Computed values

- KCNO (space group Pbcm): SevenNet-0 (machine-learned potential) E_form -1.1 eV per atom
- In2Al4P3Sb3 (space group P3m1), -1% biaxial strain in the (0001) plane: PET-MAD-S 1.6 (machine-learned potential) atomic volume 26 Å³/atom
- MgAg2SnS4 (space group I-42m): PET-OMAD-S (machine-learned potential) bulk modulus B_0 57 GPa
- tetragonal Au1 Mn2 Ru1 Sb2 (space group P4̄m2), +2% uniaxial strain parallel to [110]: rMS-RPBEl calculated band gap E_g 0.0 eV
- orthorhombic Al2 C2 Ta1 (space group Immm), pressure: 3 GPa: PET-OMAD-S (machine-learned potential) atomic volume 12 Å³/atom
- trigonal Cs1 F6 In1 Sn1 (space group P312): HSE06 hybrid DFT calculated band gap E_g 4.7 eV
- tetragonal Ce1 Ge3 Ir1 (space group I4mm): DFT (PBEsol) E_form -0.7 eV per atom
- orthorhombic Al2 Cu1 Ir1 (space group Cmme), -0.8% uniaxial strain parallel to [010]: HSEsol atomic volume 13 Å³/atom
- monoclinic Ag9 Zn2 (space group C2/m): MACE-MPA-0 (machine-learned potential) bulk modulus B_0 80 GPa
- Co4PdPt3 (space group P-6m2), on the lattice of Co4Ni3Pd: OFR2 calculated band gap E_g 0.0 eV
- tetragonal Ag5 Ti2 (space group I4/mmm): WC electronic DOS in a window of about ±0.2 eV centered on the Fermi energy 0.443 states/eV per atom
- orthorhombic Ga3 Ti2 Zn1 (space group Cmmm), -1% uniaxial strain parallel to [100]: HISS calculated band gap E_g 0.0 eV
- rhombohedral Ga1 S1 (space group R3̄m): HSE06+D3 calculated band gap E_g 2.6 eV; vs experiment: Ga1 S1 (3-layer polytype, R-3m): band gap = 2.55 eV (film, room-temperature photoluminescence)
- cubic Bi1 Cl6 Cs2 Tl1 (space group Fm3̄m): rSCAN E_form -1.6 eV per atom
- rhombohedral O12 Sc6 Te1 (space group R3̄), pressure: 4 GPa: GLLB-SC calculated minimum direct band gap 6.376 eV
- tetragonal Ag2 Au1 Pd1 Sn2 (space group P4/nmm): PET-OMat-S (machine-learned potential) atomic volume 20 Å³/atom
- CAsF5N2OTe2 (space group P21/c): SevenNet-0+D3(BJ) (machine-learned potential) (remark: doubtful: it relaxed to a cell whose proportions differ from the given one's by over 8%) E_form -1.0 eV per atom
- monoclinic Pd1 Pt1 Si4 V6 (space group Pm), -3% uniaxial strain parallel to [010]: r2SCAN meta-GGA electronic DOS in a window of about ±0.4 eV centered on the Fermi energy 0.701 states/eV per atom, total energy per atom referenced to zero strain 4.265 meV atom⁻¹, σ (uniaxial, tension positive) -2.688 GPa
- trigonal Al2 In4 P1 Sb5 (space group P3m1): HSE06 hybrid DFT (remark: doubtful: it includes the strain energy of another functional's geometry) E_form -0.2 eV per atom
- B3 MgSe: PET-MAD-S 1.6 (machine-learned potential) polycrystalline P-wave velocity 4.653 km s⁻¹, v_t (polycrystal) 2.315 km s⁻¹, elastic-constant Debye temperature T_D 259.8 K
- trigonal B1 Mo2 (space group P3̄1m): DFT (PBEsol) E_form -0.1 eV per atom; vs experiment: B1 Mo2 (I4/mcm): formation enthalpy = -25.5 kcal/mol (298 K)
- rhombohedral Al1 Mn2 S8 Ti3 (space group R3̄m): r²SCAN+rVV10 atomic volume 19 Å³/atom
- monoclinic H1 O1 Se1 Yb1 (space group P2₁/m): r2SCAN meta-GGA elastic-constant Debye temperature T_D 284.1 K
- monoclinic Nb2 Pt7 (space group C2/m): r2SCAN meta-GGA calculated band gap E_g 0.0 eV
- triclinic Ag2 Hg1 S2 Se2 Sn1 (space group P1), P1-ordered, unlike-pair fraction 67%: r2SCAN meta-GGA E_form -0.3 eV per atom
- Cu2Ni3Sn2 (space group C2/m), at 3 GPa: r2SCAN meta-GGA electronic DOS in a window of about ±0.2 eV centered on the Fermi energy 0.537 states/eV per atom
- monoclinic In1 S2 Sb1 (space group C2/m): PET-MAD-S 1.6 (machine-learned potential) polycrystalline shear modulus in the Voigt-Reuss-Hill approximation 15.34 GPa, Hill-averaged Young's modulus 40.22 GPa, Hill-averaged Poisson ratio 0.311, polycrystalline P-wave velocity 3.469 km s⁻¹, v_t (polycrystal) 1.817 km s⁻¹, elastic-constant Debye temperature T_D 202.0 K
- trigonal Co3 Fe3 Ni4 (space group P3m1): MACE-MPA-0 (machine-learned potential) (remark: without LO-TO splitting) highest Γ-point phonon frequency 278 1/cm
- trigonal Ag2 In2 Mg1 Sr1 (space group P3̄m1): r2SCAN meta-GGA electronic DOS in a window of about ±0.2 eV centered on the Fermi energy 0.395 states/eV per atom
- cubic C1 O2 (space group Pa3̄): DFT-LDA (remark: without LO-TO splitting) highest Γ-point phonon frequency 2417 1/cm; vs experiment: C1 O2 (alpha-C1 O2 (cubic), Pa-3): highest zone-centre phonon = 2344 cm⁻¹ (film, 65 K, infrared transmission spectroscopy)
- cubic Mn3 Pt1 (space group Pm3̄m), spin-parallel state: TM (remark: doubtful: the cell isn't fully relaxed) atomic volume 12 Å³/atom
- rhombohedral As7 Ga6 In1 (space group R3m): GW (G₀W₀@r²SCAN) calculated minimum direct band gap 1.132 eV